Simulation summary

Task: estimate the revPBE result for K2B4O7 [P-1].
Answer: computed bandgap energy 4.88 eV

Q: What does HSE06 hybrid DFT give for CsSc(SeO3)2 [Pnma]?
A: The computed bandgap energy is 5.88 eV.
Experimentally, it has an optical gap of 5.2 eV (298 K, UV-vis diffuse reflectance).

Task: estimate the r²SCAN0 result for Na7Co2O6 (sodium cobalt oxide) [C2/c].
Answer: computed bandgap energy 3.31 eV

Q: What does G0W0 from PBE give for russellite Bi2WO6 (at the r2SCAN geometry)?
A: The computed bandgap energy is 3.58 eV.

Task: estimate the r²SCAN-L result for marcasite-type OsP2 [Pnnm].
Answer: computed bandgap energy 0.77 eV
In the lab, it shows a band gap of 1.13 eV (powder, 298 K, diffuse reflectance).

Q: What does G0W0 from HSE06 give for TlAsS2 [P21/c] (geometry: r2SCAN-rVV10)?
A: The computed bandgap energy is 2.65 eV.
As measured, it has a band gap of 2.25 eV (lorandite, single crystal, polarized optical spectroscopy).

Task: estimate the vdW-DF-cx result for cubic perovskite CsSnCl3.
Answer: computed bandgap energy 0.73 eV
In experiments on it, the band gap is 2.83 eV (cubic perovskite, powder, 300 K, UV-visible diffuse reflectance).

Q: What does HISS give for 1T-ZrS2 [P-3m1] (on the r2SCAN+rVV10 structure)?
A: The computed bandgap energy is 2.06 eV.
Experiment gives ZrS2 (P-3m1) a band gap of 1.68 eV (n-type).

Task: estimate the r²SCAN0 result for chalcopyrite AgAlSe2 [I-42d].
Answer: computed bandgap energy 3.37 eV
Experiment gives AgAlSe2 (I-42d) a band gap of 2.55 eV.

Q: What does PBE0 give for monoclinic WO2?
A: The computed bandgap energy is 0.55 eV.

Q: What does PBE+D3 give for zircon-type CeVO4?
A: The computed bandgap energy is 0.00 eV.
As measured, it has a band gap of 1.8 eV (powder, diffuse reflectance).

Q: What does TASK give for Cs4Ge(P2Se6)2 [Pca21] (geometry: r2SCAN-rVV10)?
A: The computed bandgap energy is 2.02 eV.
In experiments on Cs4Ge(P2Se6)2 (orthorhombic), the band gap is 2.0 eV.

Task: estimate the PBE0 result for rock salt YN [Fm-3m].
Answer: computed bandgap energy 1.73 eV
Experimentally, it has a band gap of 1.5 eV.

Q: What does r²SCANh give for magnetoplumbite (PbFe12O19)?
A: The computed bandgap energy is 2.28 eV.
Measurements on PbFe12O19 (P63/mmc) find a band gap of 2.3 eV (n-type electrode).

Q: What does r²SCAN+rVV10 give for vacancy-ordered double perovskite Cs2TeBr6 [Fm-3m]?
A: The computed bandgap energy is 2.10 eV.
Experiment gives it an optical gap of 2.2 eV (optical).

Task: estimate the AM05 result for CaZn2P2 (calcium zinc phosphide) [P-3m1].
Answer: computed bandgap energy 0.75 eV

Task: estimate the HSE06 hybrid DFT result for B1 RbCl.
Answer: computed bandgap energy 6.18 eV
When it is measured, the band gap is 8.5 eV (NaCl structure).

Q: What does HSEsol give for baghdadite (Ca3ZrSi2O9)?
A: The computed bandgap energy is 6.36 eV.

Q: What does HSEsol give for EuGa2Se4 [Fddd]?
A: The computed bandgap energy is 2.07 eV.

Q: What does QSGW give for marcasite-type OsAs2 (at the r2SCAN geometry)?
A: The computed bandgap energy is 1.14 eV.
As measured, it has an optical gap of 0.9 eV (298 K, diffuse reflectance).

Task: estimate the CAM-B3LYP result for Tm2ZnS4 [Pnma] (on the r2SCAN structure) (remark: 4f levels left out).
Answer: computed bandgap energy 6.17 eV
In experiments on it, the band gap is 3.6 eV (olivine type).

Task: estimate the LAK result for AgBiP2S6 [P-1].
Answer: computed bandgap energy 1.66 eV
In experiments on AgBiP2S6 (P-1), the band gap is 1.7 eV (powder, 295 K, diffuse reflectance).

Q: What does an optimally tuned hybrid with spin-orbit coupling give for calomel (HgCl) (geometry: r2SCAN-rVV10)?
A: The computed bandgap energy is 4.11 eV.
In experiments on it, the band gap is 3.5 eV.

Q: What does HSE06 hybrid DFT give for Er2CdS4 (erbium cadmium sulfide) [Fd-3m] (remark: 4f levels left out)?
A: The computed bandgap energy is 2.11 eV.
In experiments on it, the band gap is 1.8 eV (spinel).

Task: estimate the mTASK result for cubic spinel CdIn2O4 (at the r2SCAN geometry).
Answer: computed bandgap energy 2.74 eV

Q: What does r²SCANh give for cubic BaSnO3 [Pm-3m]?
A: The computed bandgap energy is 2.54 eV.
As measured, it has a band gap of 3.1 eV (perovskite).

Q: What does PBE0 give for In4(P2S6)3 [P21/c] (on the r2SCAN+rVV10 structure)?
A: The computed bandgap energy is 3.23 eV.

Task: estimate the B3LYP result for MnGeAs2 [I-42d] (on the r2SCAN structure).
Answer: computed bandgap energy 1.99 eV

Task: estimate the PBE0 result for Yb2CdS4 (ytterbium cadmium sulfide) [Fd-3m].
Answer: computed bandgap energy 2.81 eV
Experimentally, Yb2CdS4 (Fd-3m) has an optical gap of 2.5 eV (spinel, approximate, optical absorption).

Q: What does r²SCANh give for Rb(H2SeO3)(HSeO3) [P212121]?
A: The computed bandgap energy is 5.48 eV.
Experiment gives it an optical gap of 4.84 eV (single crystal, 293 K, optical absorption edge).

Q: What does r²SCANh give for RbPSe6 [Pca21]?
A: The computed bandgap energy is 2.73 eV.

Task: estimate the HSE06 hybrid DFT result for tetragonal CsAuCl3 perovskite [I4/mmm].
Answer: computed bandgap energy 1.87 eV